According to PBE+D4, a (101)-oriented surface of rutile-type SiO₂ (6.8 Å thin film) has an ionization potential of 7.29 eV. In the lab, SiO2 (amorphous) shows an ionisation energy of 9.4 eV. According to PET-MAD-S 1.6 (machine-learned potential), MnP-type PtGe in Pnma has an energy of formation of -0.46 eV per atom. As measured, it has a formation enthalpy of -91 kJ/mol, or -0.47 eV per atom (by direct synthesis calorimetry).